Formula  Symmetry  System  expt.  Functional  Remark  Result
UPt₂Si₂  #139  -  UPt2Si2 (P4/nmm): ordered moment 1.67 μB (for U)  LDA (VWN)  -  highest spin magnetic moment among all atomic sites 1.896 μ_B
Cs₂MnF₅  #123  +0.5% isotropic strain within the (001) plane  -  GGA-PBEsol  not the ground state  highest spin magnetic moment among all atomic sites 3.643 μ_B; MAE (positive for easy axis) 0.130 meV/atom; magneto-crystalline anisotropy energy (MAE) per volume (positive values favour an easy axis) 0.981 MJ/m³; local orbital moment on the most magnetic species -0.033 μ_B; ΔE vs. the undeformed cell -0.114 meV/atom; average in-plane stress (tensile positive) 0.179 GPa
SmAsO4  I41/a  +1.6% biaxial strain in the (001) plane  -  PBEsol+SOC  -  highest spin magnetic moment among all atomic sites 4.930 μ_B; magnitude of the largest atomic orbital magnetic moment 2.080 μ_B
RbNa2MnO4  I-4  on the lattice of RbNa2ReO4  -  GGA-PBEsol  -  highest spin magnetic moment among all atomic sites 1.590 μ_B
LiLa₂RuO₆  #14  +2.4% isotropic strain within the (001) plane  unstrained LiLa2RuO6 (P21/c): ordered moment 2.2 μB (powder, for Ru, neutron diffraction)  r²SCAN  -  highest spin magnetic moment among all atomic sites 2.024 μ_B; median energy of optical transitions 6.587 eV; ΔE vs. the undeformed cell 7.167 meV/atom; average in-plane stress (tensile positive) 4.029 GPa
Pb₂Cu₂Cr₂TeS₅  #6  -  -  GGA-PBEsol  -  highest spin magnetic moment among all atomic sites 2.780 μ_B
Mg6MnO8  Fm-3m  -1% uniaxial strain along [001]  -  DFT-LDA  -  highest spin magnetic moment among all atomic sites 2.651 μ_B
FeB  Pnma  spins up-up-down-down  FeB (Pnma): ordered moment 1.1 μB (for Fe, 4 K, magnetisation)  MS1  -  highest spin magnetic moment among all atomic sites 1.438 μ_B; energy difference E − E(ferromagnetic start) 47.77 meV per Fe atom